Calculated properties

With rev-vdW-DF2, we obtain for a (100)-oriented BaClBr surface [P4/nmm] (4.9 Å thick layer) an electron affinity of 2.55 eV.

Calculations on lead aluminate (PbAl$_{2}$O$_{4}$) [Ama2] with r2SCAN yield a volume per atom of 14.2 A^3/atom. In the lab, it shows a volume of 14.14 Å³/atom (diffraction).

With PBEsol, we obtain for the (101) surface of HfZrN2 [I41/amd] (8.1 Å film) an average nearest-neighbor distance of 2.133 angstrom, a vertical distance between the film's topmost and bottommost nuclei of 6.969 angstrom and a closest atom–atom distance of 2.085 angstrom.

With PET-OMAD-S (machine-learned potential), we obtain for a (110)-oriented TiNbCu$_{4}$ surface [Amm2] (5.7 Å thick layer) a surface formation energy of 2.09 J m-2.